DFT results

Formula, Space group, Functional, Remark, E_f [eV/atom], experiment
ordered In1.5Ga1.5N2As, Cm, DFT (PBEsol), -, -0.03, -
Al3Cu2Pt, Fmm2, MS2, doubtful: it includes the strain energy of another functional's geometry, -0.33, -
HfNi5, F-43m, DFT-LDA, -, -0.37, -
NbCr2TiO8, Cmmm, DFT (r2SCAN), -, -2.71, -
FeCu, P-6m2, DFT (PBE), doubtful: it includes the strain energy of another functional's geometry, 0.19, "FeCu (alloy, Fm-3m): formation enthalpy = 25.99 kJ/mol (DSC heat of decomposition into Fe and Cu)"
TaZrHf6N8, Fmm2, DFT (PBEsol), -, -1.86, -
Pb3C2Ge, P3m1, DFT-LDA, doubtful: it includes the strain energy of another functional's geometry, 1.21, -
AlGaInAs3, P3m1, PET-MAD-S 1.6 (machine-learned potential), -, -0.45, -
InMn2B2, Cmmm, DFT (PBE), -, -0.16, -
Pd6TiGe3Si3, P3m1, RPBE, not the ground state; doubtful: it includes the strain energy of another functional's geometry, -0.32, -
AgTl, P4/mmm, DFT-LDA, -, 0.16, -
RuCo4Si10, I4/mmm, DFT (PBE), -, -0.43, -
K3Sb2Cl9, P321, DFT (PBEsol), -, -1.40, -
ordered IrSi0.25Ge0.75, R3, DFT (PBE), doubtful: it includes the strain energy of another functional's geometry, -0.22, -
Ti2Nb3N5, I4/mmm, DFT (PBE), -, -1.49, -
MgSnO2, P4/nmm, DFT-LDA, -, -1.89, -
Hf2LaKO6, Pmm2, DFT (PBE), -, -3.31, -
Al9Zn2IrEu2, Cmcm, PBE+U, -, -0.34, -
ordered LiNb0.5Ta0.5O3, R3, DFT (PBE), -, -2.64, -
InCu2ScO4, C2/m, DFT (r2SCAN), doubtful: it includes the strain energy of another functional's geometry, -1.97, -
ScNbGa2, P4/mmm, rSCAN, doubtful: it includes the strain energy of another functional's geometry, -0.46, -
GaVC2, R3m, DFT (PBE), -, 0.36, -
MnCoNiGe, F-43m, DFT (PBEsol), -, -0.22, -
MnCu3F6, R-3, PBE+U, -, -1.89, -
ordered Sr0.5Ca0.5HfO3, P4/mmm, DFT (PBE), -, -3.32, -
Al2B4N5As, P-3m1, PET-OMAD-S (machine-learned potential), doubtful: it includes the strain energy of another functional's geometry, -0.27, -
K2Mn2F7, Imma, PBE+U, -, -3.00, -
ordered W0.25Mo0.75S0.75Te1.25, Cm, DFT-LDA, doubtful: it includes the strain energy of another functional's geometry, -0.51, -
Al5GaN6, R32, DFT (PBE), -, -1.10, -
K2Ge2Cr2O7, P1, PBE+U, -, -1.98, -
CoZrNi2Si4, Pm, DFT (r2SCAN), doubtful: it includes the strain energy of another functional's geometry, -0.41, -
YLi4SbO6, C2, LAK, doubtful: it includes the strain energy of another functional's geometry, -2.48, -